DFT results

Compound, Symmetry, System, Functional, Remark, Calculated band gap [eV], experiment
Ga3AlAs4, Cm, -, PBE0, -, 1.38, "Ga0.75Al0.25As (alloy, F-43m): band gap = 1.81 eV (film, 300 K, direct, reflectivity)"
MgAg4Zn2Ga, P4/mmm, -, HSE, doubtful: it relaxed to a cell whose proportions differ from the given one's by over 8%, 0.00, -
MgCu2Zn, P4/mmm, -, r2SCAN+SOC, -, 0.00, -
Hg4ZnS5, I-4m2, -, HSE, -, 0.79, -
SrThI6, R-3, -, SG4, -, 3.22, -
RhPdO2, R-3m, -, mBEEF, -, 0.00, "band gap = 0 eV (metallic, no gap)"
Ti2Pt2GeSi, R3m, -, HSE, -, 1.67, -
Nb2GaAl3, R-3m, at 6 GPa, HSE, -, 0.00, -